AgCs₂S₄V (space group Fddd, no. 70); hybrid DFT (HSE06); cell volume per atom 32.3 Å^3/atom [expt.: volume 30.87 Å³/atom (diffraction)]
NNd (space group Fm3̄m, no. 225); revPBE; cell volume per atom 17.5 Å^3/atom [expt.: volume 16.58 Å³/atom (diffraction)]
Tl2Hg3S4 (space group C2/c); DFT (r2SCAN); cell volume per atom 26.9 Å^3/atom [expt.: volume 25.07 Å³/atom (293 K, diffraction)]
cubic Laves phase Rh₂Y; DFT-PBEsol; cell volume per atom 17.2 Å^3/atom [expt.: volume 17.29 Å³/atom (diffraction)]
Be (space group P6₃/mmc, no. 194); PBE0; cell volume per atom 7.9 Å^3/atom [expt.: volume 8.11 Å³/atom (diffraction)]
fluorite-type SrCl2 (space group Fm-3m); vdW-DF-cx; cell volume per atom 27.8 Å^3/atom [expt.: volume 28.30 Å³/atom (diffraction)]
Eu₃In₂P₄ (space group Pnnm, no. 58); DFT (r2SCAN); cell volume per atom 25.1 Å^3/atom [expt.: volume 25.59 Å³/atom (90 K, diffraction)]
CrB-type ScSi; revPBE; cell volume per atom 18.5 Å^3/atom
NiTa2O6 (space group P42/mnm); r²SCAN0; cell volume per atom 11.2 Å^3/atom [expt.: volume 11.33 Å³/atom (diffraction)]
zinc-blende AlP (space group F4̄3m, no. 216); PET-OMat (a learned potential that was trained on PBE), at its own relaxed structure and not DFT's; cell volume per atom 20.9 Å^3/atom
NiNb2O6 (space group Pbcn); r²SCAN+rVV10; cell volume per atom 11.0 Å^3/atom [expt.: volume 11.09 Å³/atom (diffraction)]
N₂O₆Sr (space group Pa3̄, no. 205); B3LYP; cell volume per atom 13.8 Å^3/atom [expt.: volume 13.23 Å³/atom (diffraction)]
O'3-NaNiO₂; vdW-DF-cx; cell volume per atom 9.9 Å^3/atom [expt.: volume 9.98 Å³/atom (diffraction)]
cubic N₄Si₃; DFT (LDA); cell volume per atom 8.1 Å^3/atom [expt.: N4Si3 (P63/m): volume 10.42 Å³/atom (diffraction)]
Bi2WO6 (space group Pca21); BEEF-vdW; cell volume per atom 14.9 Å^3/atom [expt.: volume 13.53 Å³/atom (296 K, diffraction)]
chalcopyrite AgFeSe2 (space group I-42d); rev-vdW-DF2; cell volume per atom 23.5 Å^3/atom